## OsMg2H6 [Fm-3m], under biaxial strain of -1.5% in the (111) plane
PET-OMat-S (machine-learned potential) results
E_strain: 2.068 meV/atom
average in-plane stress (tensile positive): -2.673 GPa

## LiAsI4 [C2/m]
r²SCAN+D3(BJ) results
calculated direct gap E_g,dir: 1.722 eV

## Co12W2TaTi [Amm2], under biaxial strain of -0.75% in the (001) plane
DFT-PBEsol results
lattice constant a: 4.986 Å
length of lattice vector b: 7.047 Å
c: 10.09 Å
theoretical density: 12.21 g cm⁻³
mean NN distance: 2.479 Å
minimum distance from Ti to its nearest neighbors: 2.484 Å

## Pb4As [I4/mmm]
DFT-PBE results
cell volume per atom: 29.8 A^3/atom

## Al2CoLa [Cmmm]
revTPSS results
remark: doubtful: it includes the strain energy of another functional's geometry
enthalpy of formation: -0.35 eV/atom

## Mn3Pt [P-4m2]
DFT-PBEsol results
D(E) averaged from about 0.4 eV below to about 0.4 eV above E_F: 1.075 states/eV per atom
highest spin moment of any atom: 2.593 Bohr magnetons
experiment: Mn3Pt (cubic, Pm-3m): ordered moment 3 μB (for Mn, 77 K)

## ordered Cd0.5Zn0.5Cl2, 2D sheet, +2% equibiaxial in-plane strain
DFT-r2SCAN results
conduction band minimum below the vacuum level: 3.74 eV

## ZrMo2O8, sheet, +3.2% uniaxial strain in its plane, at right angles to a shortest lattice vector
DFT-PBEsol results
remark: doubtful
harmonic mean of the directional hole effective masses: 6.189 m_e

## BiHg2Br [P3m1]
PBE+SOC results
D(E) averaged from about 0.2 eV below to about 0.2 eV above E_F: 0.442 states/eV per atom
Fermi-surface average of v_F: 3.919 10⁵ m/s

## ordered Cd0.5Zn0.5O [P3m1], under biaxial strain of -1% in the (0001) plane
DFT-PBE results
lowest optical phonon frequency at Γ (imaginary shown as negative): 64.32 1/cm

## Co3Ti3SiGe2 [P-62c]
MACE-MPA-0 (machine-learned potential) results
Voigt–Reuss–Hill shear modulus: 73.48 GPa
polycrystalline Young's modulus (Hill): 194.3 GPa
highest Γ-point phonon frequency of the simulation cell: 410.7 1/cm
energy relative to the ordered P-6 structure: -2.764 meV/atom

## ZnSnSe2 [R-3m]
PBE+SOC results
D(E) averaged from about 0.2 eV below to about 0.2 eV above E_F: 0.150 states/eV per atom
Fermi-surface average of v_F: 6.088 10⁵ m/s

## Co3IrSi4 [R3], ε_biax = -3% in the (0001) plane, all other strains zero
PW91 results
calculated energy gap: 0.00 eV

## TaBiPb2O6 [Pmm2]
DFT-PBE results
remark: doubtful
harmonic mean of the directional hole effective masses: 1.257 m_e

## AlInPAs [R3m]
PET-MAD-S 1.6 (machine-learned potential) results
cell volume per atom: 24.3 A^3/atom

## NiMnTe2 [R3m]
MACE-MPA-0 (machine-learned potential) results
remark: doubtful: it includes the strain energy of another functional's geometry
enthalpy of formation: -0.19 eV/atom

## ZnMg2O3 [C2/m]
DFT-PBEsol results
harmonic mean of the directional hole effective masses: 1.348 m_e

## ordered Ga1.5Al0.5O3 [Cm]
r²SCAN+D3(BJ) results
calculated direct gap E_g,dir: 3.240 eV
experiment: Ga1.5Al0.5O3 (alloy, monoclinic beta, C2/m): band gap 5.15 eV (film, XPS energy loss onset)

## Ti3SiO8 [C2/m], ε_biax = +2% in the (001) plane, all other strains zero
rigid-ion Morse (force field) results
E_strain: 13.86 meV/atom
average in-plane stress (tensile positive): 10.73 GPa

## Si4C3Ge [Amm2], +2% strain applied along the [001] axis
DFT-PBEsol results
D(E) averaged from about 0.2 eV below to about 0.2 eV above E_F: 0.118 states/eV per atom
E_strain: 3.047 meV/atom
uniaxial stress (tension positive): 4.433 GPa

## ordered Mg0.6Zn0.4S [I4/mmm]
DFT (LDA) results
average electron effective mass: 0.54 m_e

## Na2O [Pn-3m]
DFT (LDA) results
cell volume per atom: 19.9 A^3/atom
experiment: Na2O (Fm-3m): volume 14.25 Å³/atom (diffraction)

## InScO3 [R3c]
r²SCAN+D3(BJ)-ATM results
bulk modulus: 185 GPa

## Cu3Au-type ZnPt3
DFT-PBE results
D(E) averaged from about 0.2 eV below to about 0.2 eV above E_F: 0.975 states/eV per atom
Fermi-surface average of v_F: 3.817 10⁵ m/s
intraband plasma frequency ω_p (isotropic average): 6.267 eV
direction-averaged ρλ: 6.850 10⁻¹⁶ Ω m²

## ordered Sn0.5Ge0.5O2, 2D sheet
DFT-PBE results
ionization energy: 8.40 eV

## SnTiBa2O6 [Fm-3m]
PET-OMat-S (machine-learned potential) results
cell volume per atom: 13.9 A^3/atom

## TaSi [Fm-3m]
WC results
D(E) averaged from about 0.2 eV below to about 0.2 eV above E_F: 0.577 states/eV per atom
Fermi-surface average of v_F: 6.577 10⁵ m/s

## Ga5Al3N8 [Cm], Cm order with 50% unlike pairs
HSE06@PBE results
calculated direct gap E_g,dir: 3.990 eV

## PtHfS2Se2 [P3m1]
PBE+D3(BJ) results
theoretical density: 7.507 g cm⁻³
mean NN distance: 2.529 Å
lattice constant a: 3.661 Å
c: 11.35 Å
average nearest-neighbor distance at the 6-coordinate Hf site: 2.554 Å

## FeB-type TiSi
DFT-PBEsol results
cell volume per atom: 14.5 A^3/atom

## GeZr2O6 [C222]
DFT-r2SCAN results
remark: doubtful: it includes the strain energy of another functional's geometry
enthalpy of formation: -2.85 eV/atom

## Cd2Bi2S4IBr [Cm], +3.6% biaxial strain in the (001) plane, other dimensions held
DFT-r2SCAN results
harmonic mean of the directional hole effective masses: 0.963 m_e
E_strain: 16.55 meV/atom
average in-plane stress (tensile positive): 2.632 GPa